PBEsol run on CuAu-ordered GaP0.5As0.5 in P-4m2, tetragonal finished: volume per atom = 21.3 A^3/atom
PET-OMat-S (machine-learned potential) run on Sr2TiNbO6 in P4/mmm, at 9 GPa finished: volume per atom = 12.4 A^3/atom
PBE+D3(BJ) run on GaAs (gallium(III) arsenide) in P63/mmc, hexagonal finished: volume per atom = 19.0 A^3/atom; vs lab value: GaAs (F-43m): volume 22.59 Å³/atom (diffraction)
RPBE run on InTlI2 in P4/mmm, tetragonal finished: volume per atom = 42.8 A^3/atom